Calculated properties

formula, space group, case, theory, remark, result, measured
ThMn2Si2, I4/mmm, spins up-up-down, PBEsol, -, net magnetization 0.24 μB per atom, -
MnFe3Ga4, P4/mmm, on the lattice of MnFe3Al4, r2SCAN+rVV10, "doubtful: the cells may be in different spin or electronic states, so their differences needn't come from the stated change", DOS near EF (about ±0.2 eV) 0.828 states/eV per atom; degree of spin polarisation around EF -57.77 %; largest single-site spin moment (m_max) 3.170 μ_B; orbital magnetic moment of the most magnetic element 0.019 μ_B, -
ZrWSTe3, P3m1, -, r2SCAN+rVV10, -, incompressibility 34 GPa, -
CoPtNiGa, P4/nmm, -, PBEsol, without LO-TO splitting, top zone-centre optical mode 261 cm-1, -
V2FeC2, Cmc21, -, r2SCAN, -, reflectivity R(λ = 589 nm) 55.18 %; n(589 nm) 3.291; k (589 nm) 3.310; n(193 nm) 1.988; k (193 nm) 2.438, -
Mg4SSe3, Pmm2, -, PBEsol, -, electron band mass 0.20 m₀, -
Sb2S2Se, R-3m, -, HSE06+D3(BJ), -, calculated minimum direct energy gap 0.698 eV; mh* (harmonic average over directions) 0.386 m₀, "Sb2S2Se (alloy, Pnma): band gap 1.42 eV (film, optical transmission)"
PbAgCs2Br5Cl, I4mm, -, LDA, -, E_form -1.49 eV atom⁻¹, -